At the MS2 level, Cd2MnI6 in P-31m (remark: doubtful: it includes the strain energy of another functional's geometry) shows an E_form of -0.69 eV atom⁻¹.
At the MS1 level, δ-AuSn in P63/mmc shows a volume per atom of 22.3 A^3/atom. In the lab, it shows a volume of 22.35 Å³/atom (diffraction).